Calculated properties

At the PBE level, Au2Cu2In3Sn (space group Pmm2) shows a volume per atom of 20 Å^3/atom. At the rev-vdW-DF2 level, a two-dimensional structure of PbCl2 (bilayer, one layer rotated by 180°, Cl directly above Cl) shows a unit-cell edge length a of 4.295 Å, an average nearest-neighbor distance ⟨dNN⟩ of 2.919 Å, a thickness t measured between outermost atomic centres of 9.826 Å and a centre-to-centre interlayer spacing of 6.747 Å. According to r²SCAN, AuCu3-type ThSn3 has an E_f of -0.4 eV/atom. At the PBE level, ordered GaP0.5As0.5 (space group Pmn2_1) shows an average electron effective mass of 0.05 mₑ. At the MACE-MPA-0+D3(BJ) (machine-learned potential) level, ordered Si0.5Ge0.5S2 (space group Pbcm) (superlattice period 2 + 2) shows an E_f of -0.6 eV/atom. According to HSE06@PBE, tetragonal BaO2 (space group I4/mmm) has a calculated band-gap energy of 3.9 eV. At the PET-OMAD-S (machine-learned potential) level, HgMgSeTe (space group Pmm2) shows a volume per atom of 31 Å^3/atom. At the LDA level, a two-dimensional structure of ordered In0.5Ga0.5S (remark: doubtful) shows an E_vac − E_VBM of 6.6 eV. According to PBE, ordered SnPbSeTe0.5S0.5 (space group P4/mmm) (superlattice period 1 + 1) has an E_f of -0.4 eV/atom. At the PBEsol level, HfNbCN (space group R3m) (superlattice period 4 + 4) shows a volume per atom of 11 Å^3/atom. According to PET-MAD-S 1.6 (machine-learned potential), LuSbN2F2 (space group P-4m2) has an E_f of -1.7 eV/atom. At the rev-vdW-DF2 level, a two-dimensional structure of MoTe2 (bilayer, one layer rotated by 180°, Te directly above Te) shows an E_vac − E_VBM of 5.1 eV. According to PBE, Cu2MnSnSe2S2 (space group P-42_1m) (superlattice period 2 + 2) has a magnetic moment of 0.6 μB per atom. According to PBE+D3(BJ), HfSSe (space group P6_3mc) has a volume per atom of 23 Å^3/atom. According to MEAM (force field), Ni4Co (space group I4/m) has a K0 of 194 GPa. According to HSE06@PBE, a two-dimensional structure of WSeTe (180°-twisted bilayer, Te-on-W stacking) has a calculated band-gap energy of 1.3 eV. According to LDA, PdCl2 (space group C2/c) has a volume per atom of 21 Å^3/atom. As measured, PdCl2 (Pnnm) has a volume of 23.33 Å³/atom (diffraction). According to PBEsol, MnNi6Co (space group Amm2) has a volume per atom of 11 Å^3/atom. At the PET-OMAD-S (machine-learned potential) level, Ti2GaC MAX phase (space group P63/mmc) shows a volume per atom of 13 Å^3/atom. According to optB88-vdW, a two-dimensional structure of PtNiSe2 (180°-twisted bilayer, Se-on-Ni stacking) has a near-Fermi-level density of states (DOS, window half-width ≈ 0.2 eV) of 0.625 states/eV per atom. According to PBE+D3(BJ), a two-dimensional structure of CdCl2 (bilayer, one layer rotated by 180°, Cl directly above Cl) has an E_vac − E_VBM of 8.0 eV. According to PBEsol, LiAgTa2O6 (space group R32) (1 + 1 superlattice) has a theoretical density of 8.358 g/cm^3, an average nearest-neighbor distance ⟨dNN⟩ of 2.026 Å, a unit-cell edge length a of 5.348 Å, a cell length c of 13.78 Å, an average distance from Ag to its 3 nearest neighbors of 2.279 Å and an average distance from Li to its 3 nearest neighbors of 2.083 Å. According to PBE, Ba3SrBiSb (space group Pmmm) (2 + 2 superlattice) has a near-Fermi-level density of states (DOS, window half-width ≈ 0.4 eV) of 0.528 states/eV per atom. According to LDA, TiSe (space group Pnma) has a volume per atom of 16 Å^3/atom. As measured, it has a volume of 17.56 Å³/atom (diffraction). At the PET-OMAD-S (machine-learned potential) level, HfTiZr2N4 (space group P-6m2) (1 + 1 superlattice) shows an elastic stiffness coefficient c44 of 125.7 GPa, an isotropic Poisson ratio (VRH) of 0.253, a vL (polycrystal) of 7.054 km/s, a transverse elastic wave velocity in the polycrystal of 4.055 km/s and a Debye temperature from elastic wave velocities of 602.3 K. According to r²SCAN, WMo3 (space group P4/mmm) has an E_f of 0.0 eV/atom. At the LDA level, a two-dimensional structure of ordered In0.5Ga0.5Se (bilayer, parallel stacking, Se above a hollow site) (remark: doubtful) shows an EA of 4.8 eV. At the rev-vdW-DF2 level, a two-dimensional structure of C (bilayer, parallel stacking, C over C) shows a bilayer binding energy of 0.270 J m⁻². At the rVV10 level, a two-dimensional structure of GeBi2SeTe3 (bilayer, parallel stacking, Se over Te) shows a unit-cell edge length a of 4.319 Å, an average nearest-neighbor distance ⟨dNN⟩ of 3.016 Å, a thickness t measured between outermost atomic centres of 26.42 Å and a centre-to-centre interlayer spacing of 15.04 Å. According to RPBE, Zr2Ti2NbWN6 (space group P3m1) (superlattice period 1 + 1) (remark: doubtful: it includes the strain energy of another functional's geometry) has an E_f of -1.3 eV/atom. According to rev-vdW-DF2, ordered GeS0.25Se0.75 (space group Pm) has a volume per atom of 23 Å^3/atom. According to revPBE+D3(BJ), Sr2SeSO6 (space group P-1) (superlattice period 2 + 2) (remark: doubtful) has an average electron effective mass of 1.72 mₑ.